Calculated properties

WC run on B1 ScN finished: density of states within about 0.2 eV of the Fermi level = 0.025 states/eV per atom
MACE-MPA-0 (machine-learned potential) run on VAu4 (space group C2/m), ε_biax = +1% in the (100) plane finished: energy relative to the unstrained cell = 1.471 meV/atom, mean in-plane stress, positive in tension = 1.332 GPa
HSEsol run on ordered PbSe0.5S1.5 (space group Pmc2_1) finished: theoretical smallest direct gap = 1.121 eV, median energy of the optical transitions = 3.962 eV
SG4 run on In5Ga2N7 (space group R3m) finished: volume = 14.3 Å³ per atom
r²SCAN run on Ni3O (space group P6_322) (remark: doubtful; without LO-TO splitting) finished: highest zone-center phonon frequency = 300 cm⁻¹
HSE06 run on Al6BAs7 (space group R3m), ε_biax = +0.75% in the (0001) plane finished: theoretical band gap = 1.07 eV
HSE06 run on ordered Mg0.5Cd0.5Se (space group Amm2) finished: onset of strong absorption (10 per μm) = 3.692 eV, reflectance at 589 nm = 15.75 %, refractive index at 589 nm = 2.316, extinction coefficient at 589 nm = 0.000, refractive index at 193 nm = 2.473, extinction coefficient at 193 nm = 1.496
LDA run on Na3Ba3As2Bi (space group P-62m), at 3 GPa finished: theoretical band gap = 0.60 eV
PBEsol run on Ag2Cu5 (space group C2/c) finished: volume = 13.0 Å³ per atom
r²SCAN run on RbGaHf2O6 (space group P4/mmm), +4.5% biaxial strain in the (110) plane finished: lattice constant a = 6.037 Å, lattice constant c = 4.225 Å, density = 6.573 g/cm³, mean distance to the nearest neighbour = 2.097 Å, shortest distance from Ga to its first shell of neighbours = 1.888 Å, longest distance from Ga to its first shell of neighbours = 1.956 Å
MACE-MPA-0 (machine-learned potential) run on Hg2Cd3Se4Te (space group Imm2), +2% biaxial strain in the (100) plane finished: energy relative to the unstrained cell = 4.966 meV/atom, mean in-plane stress, positive in tension = 1.250 GPa
HSE06 run on Pb2Cd2SnSe5 (space group C2/m) finished: formation energy = -0.55 eV per atom
PBEsol run on CaZnO2 (space group Pmmn), ε_biax = +1.2% in the (001) plane finished: energy relative to the unstrained cell = 2.591 meV/atom, mean in-plane stress, positive in tension = 3.213 GPa
r²SCAN run on CsTaO3 (space group Pm-3m) finished: volume = 13.9 Å³ per atom
LDA run on CrPt2In (space group P4/mmm), ε_biax = -1.2% in the (001) plane finished: largest spin moment on one atom = 3.311 μB
LDA run on Li8Cu (space group I4/mmm) finished: density of states within about 0.2 eV of the Fermi level = 0.478 states/eV per atom
HSE06 run on InAu2SnBi (space group C2/m) finished: theoretical band gap = 0.00 eV
PBEsol run on Nb3ZnIn2 (space group P4/mmm) (remark: without LO-TO splitting) finished: highest zone-center phonon frequency = 244 cm⁻¹
MACE-MPA-0 (machine-learned potential) run on Ni5InCu4Bi2 (space group Cm) finished: shear modulus (Hill average) = 32.23 GPa, Young's modulus (Hill average) = 88.13 GPa, Poisson's ratio (Hill average) = 0.367, longitudinal speed of sound in a polycrystal = 3.847 km/s, transverse speed of sound in a polycrystal = 1.763 km/s, elastic Debye temperature = 243.0 K
vdW-DF3-opt2 run on MgZnS2 (space group P-4m2), +1.5% biaxial strain in the (001) plane, other dimensions held finished: theoretical band gap = 2.33 eV
HSE06 run on HgAsP (space group C2) (remark: doubtful) finished: density of states within about 0.2 eV of the Fermi level = 0.234 states/eV per atom
HSE06 run on ordered AlSn0.5Ge0.5SbTe4 (space group Pm), with the lattice vectors of Sc2SnGeSb2Te8 finished: theoretical smallest direct gap = 0.507 eV
vdW-DF2 run on CoNi (space group R-3m), under 9 GPa finished: net magnetic moment = 1.12 μB per atom [experiment: CoNi (alloy, Fm-3m) at ambient pressure: saturation moment per atom = 1.235 μB (magnetic induction)]
PBEsol run on CoPtPdNi5 (space group P4/mmm), -1% uniaxial strain along [110] finished: lattice constant a = 3.649 Å, lattice constant c = 6.955 Å, density = 11.72 g/cm³, mean distance to the nearest neighbour = 2.464 Å, shortest distance from Ni to its first shell of neighbours = 2.430 Å, longest distance from Ni to its first shell of neighbours = 2.615 Å